DFT results

| formula | symmetry | system | method | remark | result | lab value |
|---|---|---|---|---|---|---|
| hexagonal BAs | P-6m2 | - | GFN1-xTB (tight binding) | - | incompressibility 74 GPa | BAs (zinc blende, F-43m): bulk modulus 148 GPa |
| rhombohedral ZnCoO2 | R-3m | initial structure: R-3m | PBE+U | not the ground state; doubtful: it includes the strain energy of another functional's geometry | relative energy vs. the P3m1 polymorph 90.22 meV/atom | - |
| orthorhombic Sn2CSi5 | Cmm2 | - | MACE-MPA-0 (machine-learned potential) | without LO-TO splitting | ω_max(Γ) 547 cm^-1 | - |
| hexagonal HfSe2 | P63/mmc | - | PBE+D3(BJ) | - | average volume per atom 24.2 A^3/atom | - |
| InGa7Se8 | P3m1 | +1.2% shear strain between [1-100] and [0001] | PBE+D3(BJ) | - | direction-averaged hole mass m_h (harmonic mean) 0.192 m_e; ΔE vs. the undeformed cell 0.135 meV/atom; σ_shear 0.131 GPa | - |
| Pb2TiRuO6 | I4/m | -1.6% uniaxial strain along [001] | r²SCAN | - | average DOS within approximately ±0.2 eV of the Fermi level 0.237 states/eV per atom; spin polarisation in the vicinity of the Fermi level -100 %; largest single-site spin moment (m_max) 1.094 Bohr magnetons; ΔE vs. the undeformed cell 2.212 meV/atom; σ_uniaxial (tensile > 0) -3.695 GPa | - |
| calcite-type InBO3 | R-3c | - | PBEsol | - | average volume per atom 10.5 A^3/atom | volume 10.36 Å³/atom (296 K, diffraction) |
| tetragonal MnO2 | P42nm | at 8 gigapascals | r²SCAN | - | electron band mass 1.22 m_e | - |